GGA-PBE gives rhombohedral KPF$_6$ (space group R-3m) a cell volume per atom of 14.6 A^3/atom. In experiments on KPF6 (Pa-3), the volume is 14.32 Å³/atom (diffraction).
r2SCAN+U predicts that Ba2CoTaO6 (space group C2/m) (element: Co) has a Co EFG V$_{zz}$ of 13.46 10²¹ V/m², an EFG asymmetry parameter η at Co of 0.03, a ⁵⁹Co quadrupole coupling constant of 136.65 MHz and a highest nuclear quadrupole resonance frequency of cobalt-59 of 29.28 MHz.
r2SCAN meta-GGA gives monoclinic La$_2$NiAu (space group P2$_1$/m) a bulk elastic modulus of 65 GPa.
HSE06 hybrid DFT gives cubic K$_2$GeH$_6$ (space group Fm-3m) a calculated bandgap energy of 1.94 eV.
r2SCAN+U gives Co8O9 (space group Cm) a largest atomic magnetic moment of 2.73 μ_B, a saturation magnetisation μ_0M_s of 0.00 T and an energy by which FM order is favored over the best competing order of -116 meV per magnetic atom.
r2SCAN meta-GGA gives monoclinic La$_2$Be$_2$O$_5$ (space group C2/c) a bulk elastic modulus of 153 GPa.
r2SCAN meta-GGA gives Ba3TiTc2O9 (space group P4/mmm) a largest atomic magnetic moment of 1.48 μ_B, a saturation magnetisation μ_0M_s of 0.00 T and an energy by which FM order is favored over the best competing order of -401 meV per magnetic atom.
r2SCAN meta-GGA gives tetragonal LaRh$_2$B (space group P4/nmm) (spin-unpolarized) a cell volume per atom of 17.3 A^3/atom.
HSE06+D3 predicts that W2Br3Cl3 (space group P-62m, no. 189) has a calculated bandgap energy of 2.27 eV.
r2SCAN+U gives monoclinic CdNiAlO$_4$ (space group C2/c) a density ρ of 5.81 g/cc and an E$_{hull}$ (compound itself excluded from the hull) of 22 meV/atom.
HSEsol gives monoclinic TlAlSe$_3$ (space group Cc) a cell volume per atom of 27.7 A^3/atom.
r2SCANh predicts that hexagonal KSnN (space group P6$_3$mc) has a magnetic moment per atom of 0.00 Bohr magnetons per atom.
r2SCAN+rVV10 predicts that Au2Sc5F21 (space group P-1) has a ΔE$_f$ of -3.36 eV atom⁻¹.
r2SCAN+U gives RuCrBa2O6 (space group P-6m2) a largest atomic magnetic moment of 2.21 μ_B and a saturation magnetisation μ_0M_s of 0.00 T.
r2SCAN meta-GGA predicts that YFeC (space group P4/mmm) has a largest atomic magnetic moment of 2.11 μ_B, a saturation magnetisation μ_0M_s of 0.00 T, an absolute value of the spin polarization at E$_F$ of 0.0 % and an energy by which FM order is favored over the best competing order of -247.6 meV per magnetic atom.
r2SCAN meta-GGA gives hexagonal Al$_3$BC (space group P6$_3$/mmc) a density ρ of 2.85 g/cc, an E$_{hull}$ (compound itself excluded from the hull) of -68 meV/atom and a cohesive energy E$_c$ of 5.11 eV atom⁻¹.
r2SCAN meta-GGA predicts that cubic PdAl (space group P2$_1$3) has a density ρ of 7.70 g/cc, an E$_{hull}$ (compound itself excluded from the hull) of -92 meV/atom, a cohesive energy E$_c$ of 4.77 eV atom⁻¹ and a total DOS at the Fermi energy of 0.25 per eV per atom. Experimentally, PdAl (rhombohedral, R-3) has a density of 7.75 g/cm³ (298 K, X-ray density, X-ray diffraction).
HSE06 hybrid DFT predicts that tetragonal BaMgTaN$_3$ (space group I4mm) has a calculated bandgap energy of 1.80 eV.
r2SCAN meta-GGA gives trigonal EuInGeH (space group P3m1) a magnetic moment per atom of 1.75 Bohr magnetons per atom.
r2SCAN meta-GGA gives tetragonal Ni$_2$GaOF$_5$ (space group I4$_1$md) a largest atomic magnetic moment of 1.71 μ_B, a saturation magnetisation μ_0M_s of 0.00 T and an energy by which FM order is favored over the best competing order of -20 meV per magnetic atom.
r2SCAN meta-GGA predicts that schiavinatoite (NbBO$_4$) has a r2SCAN electronic dielectric constant of 5.47.
GGA-PBE predicts that monoclinic LaYAl$_2$O$_6$ (space group P2$_1$/m) has a magnetic moment per atom of 0.00 Bohr magnetons per atom.
HSE06 hybrid DFT predicts that Bi2CuO2Br3 (space group P-4) has a calculated bandgap energy of 1.56 eV.
GGA-PBE gives tetragonal GeAs$_2$O$_5$ (space group I-4) a magnetic moment per atom of 0.00 Bohr magnetons per atom.
r2SCAN+U predicts that monoclinic Pb$_2$MnNbO$_6$ (space group Cm) has a calculated E$_g$ (direct) of 1.44 eV.
HSE06+D3 predicts that FeSc2CrN4 (space group C2) has a cell volume per atom of 9.9 A^3/atom.
r2SCAN meta-GGA predicts that orthorhombic NaLi$_2$AsO$_4$ (space group Pmn2$_1$) has a density ρ of 3.21 g/cc, an E$_{hull}$ (compound itself excluded from the hull) of -9 meV/atom and a cohesive energy E$_c$ of 4.33 eV atom⁻¹.
GGA-PBE predicts that tetragonal Rb$_4$Li$_2$Gd$_3$H$_{11}$ (space group I4mm) has a largest atomic magnetic moment of 6.82 μ_B, a saturation magnetisation μ_0M_s of 0.00 T, an absolute value of the spin polarization at E$_F$ of 0.0 % and an energy by which FM order is favored over the best competing order of -6 meV per magnetic atom.
r2SCAN meta-GGA predicts that triclinic Na$_2$(NO$_2$)(NO$_3$) (space group P1) has a ΔE$_f$ of -0.94 eV atom⁻¹.
DD-r2SCANH gives LiScSiO4 (space group Pmn21) a DD-r²SCANH E$_g$(min. direct) − E$_g$(fundamental) of 0.00 eV.
HSE06 hybrid DFT predicts that half-Heusler MgCuBi (space group F-43m) has a calculated bandgap energy of 0.00 eV.
r2SCAN meta-GGA predicts that monoclinic CoSiSe (space group P2$_1$/c) has a cell volume per atom of 14.8 A^3/atom.